How well do first-principles methods describe GdNi (Cmcm)?

Density
- calculated, DFT-PBE: 8.684 g/cm³
- calculated, DFT-r2SCAN: 8.81 g/cm³
- lab: 8705 kg/m³, or 8.705 g/cm³ (CrB type, polycrystal)

Net moment
- calculated, DFT-PBE: 0 μB/atom
- calculated, HSEsol: 3.68 μB/atom
- calculated, PBE0: 3.71 μB/atom
- calculated, DFT-r2SCAN: 3.72 μB/atom
- calculated, DFT-HSE06: 3.71 μB/atom
- calculated, r2SCAN+rVV10: 3.72 μB/atom
- calculated, LAK: 3.765 μB/atom
- calculated, B3LYP: 3.645 μB/atom
- calculated, r2SCAN+D3: 3.72 μB/atom
- calculated, r2SCAN+D4: 3.72 μB/atom
- calculated, HSE06+D3: 3.68 μB/atom
- calculated, r2SCANh: 3.75 μB/atom
- lab: 3.6 μB (saturation moment per atom, orthorhombic CrB type, earlier magnetization measurement)
- lab: 3.7 μB (saturation moment per atom, bulk magnetization)

Debye temperature
- calculated, DFT-r2SCAN: 190 K
- lab: 205 K (CrB type, polycrystal, calorimetric, Debye plus linear term fitted above Curie point, heat capacity fit)

Formation energy
- calculated, optB88-vdW: -0.481 eV/atom
- calculated, DFT-HSE06: -0.322 eV/atom
- calculated, PET-OMat (a learned potential that was trained on PBE), at its own relaxed structure and not DFT's: -0.416 eV/atom
- calculated, r2SCAN0: -0.175 eV/atom
- calculated, MACE-MPA-0 (a learned potential that was trained on PBE), at its own relaxed structure and not DFT's: -0.402 eV/atom
- calculated, r2SCANh: -0.289 eV/atom
- calculated, DFT-r2SCAN: -0.315 eV/atom
- calculated, rVV10: -0.437 eV/atom
- calculated, DFT (LDA): -0.411 eV/atom
- calculated, PBE0: -0.315 eV/atom
- calculated, DFT-PBEsol: -0.394 eV/atom
- calculated, vdW-DF2: -0.552 eV/atom
- calculated, DFT-PBE: -0.41 eV/atom
- calculated, BEEF-vdW: -0.429 eV/atom
- lab: -60.6 kJ/mol, or -0.314 eV/atom (formation enthalpy, powder, direct synthesis calorimetry)
- lab: -60 kJ/mol, or -0.31 eV per atom (formation enthalpy, by direct synthesis calorimetry)

Volume
- calculated, MACE-MPA-0 (a learned potential that was trained on PBE), at its own relaxed structure and not DFT's: 20.71 Å³/atom
- calculated, PET-OMATPES (a learned potential that was trained on r2SCAN), at its own relaxed structure and not DFT's: 20.33 Å³/atom
- calculated, DFT (LDA): 18.66 Å³/atom
- calculated, PBE0: 20.59 Å³/atom
- calculated, DFT-r2SCAN: 20.36 Å³/atom
- calculated, DFT-PBE: 20.62 Å³/atom
- calculated, BEEF-vdW: 21.17 Å³/atom
- calculated, r2SCAN0: 20.49 Å³/atom
- calculated, PET-OMat (a learned potential that was trained on PBE), at its own relaxed structure and not DFT's: 20.61 Å³/atom
- calculated, RPBE: 21.48 Å³/atom
- calculated, BLYP: 21.57 Å³/atom
- calculated, MACE-MPA-0 (machine-learned potential): 20.72 Å³/atom
- calculated, DFT-PBEsol: 19.45 Å³/atom
- calculated, DFT-HSE06: 20.59 Å³/atom
- lab: 20.62 Å³/atom (diffraction)